{"formula": "Au(111) surface", "sg": "Fm-3m", "case": "16.8-Å-thick slab", "xc": "DFT-LDA", "work function φ [eV]": 5.51, "experiment": "work function 5.31 eV ((111) face)"}